Simulation summary

CTi3O8 (space group P3m1, #156) by GGA-PBE (remark: without LO-TO splitting) => highest zone-center phonon 1113 cm⁻¹
Mg6SeTe5 (space group Cmmm, #65), ε_biax = +2.4% in the (001) plane, all other strains zero by GGA-PBEsol (remark: without LO-TO splitting) => highest zone-center phonon 198 cm⁻¹
4H-ZnS by LDA (remark: without LO-TO splitting) => highest zone-center phonon 348 cm⁻¹; vs expt.: ZnS (F-43m): highest zone-centre phonon = 277.5 cm⁻¹ (16 K, Raman scattering)
TaLuO4 (space group P-4m2, #115), at a pressure of 20 GPa by GGA-PBE (remark: without LO-TO splitting) => highest zone-center phonon 719 cm⁻¹